| compound | symmetry | case | method | remark | result | observed |
|---|---|---|---|---|---|---|
| Co | Fm-3m | Mn substituting for Co, 1 in 27 | DFT (PBEsol) | - | lattice constant a 3.478 angstrom; average distance from the impurity site to the 12 nearest atoms 2.488 angstrom; relative change in volume per atom 0.708 % | - |
| TiRuV4W2O20 | Pm | - | r2SCAN meta-GGA | - | formation energy from the elements -2.23 eV atom⁻¹ | - |
| TaVN2 | Pmm2 | - | DFT (PBEsol) | - | volume per atom 9.6 Å³/atom | - |
| Nb | I4/mmm | Zr_Nb center, +1.5% biaxial strain in the (001) plane, 1/32 doping | r2SCAN+SOC | doubtful: it includes the strain energy of another functional's geometry | substitution energy E_sub 0.36 eV | - |
| LiBiCl4 | C2/m | 2D sheet, 1-layer | PBE+D3 | - | conduction band minimum below the vacuum level 4.33 eV | - |
| ZnSb2O6 | P4_2/mnm | neutral V_O center (site 2 of 2), 36-atom host supercell, chemical potentials taken from the elemental phases | MACE-MPA-0 (machine-learned potential) | - | energy of formation 3.30 eV | - |
| W3MoTe7Se | Pm | sheet, 2 layers | PBE+D3(BJ) | - | average DOS within approximately ±0.2 eV of the Fermi level 0.250 states/eV per atom | - |
| RhGe | Pnma | (001) surface, 6.5 Å film | r2SCAN meta-GGA | - | average DOS within approximately ±0.2 eV of the Fermi level 0.458 states/eV per atom | - |
| Ge2Si3C3Sn2 | R3m | Bi_Sn center (3-fold site), 1/8 substitution | DFT (PBE) | - | lattice constant a 3.648 angstrom; lattice constant c 45.40 angstrom; average distance from the impurity site to the 3 nearest atoms 2.357 angstrom; relative change in volume per atom 1.570 % | - |
| ScGe2SbTe5 | P3m1 | - | rVV10 | - | calculated width of the largest electronic gap close to E_F 0.379 eV; calculated occupied-unoccupied gap 0.379 eV | - |
| B20 CoSi | P213 | (001) surface, 4.4 Å film | CHGNet 0.3.0 (machine-learned potential) | - | surface formation energy 1.06 J/m^2 | - |
| epsilon-InSe | - | - | PBE0@PBE | - | calculated bandgap 1.56 eV | band gap = 1.31 eV (4 K, near-band-edge photoluminescence peak) |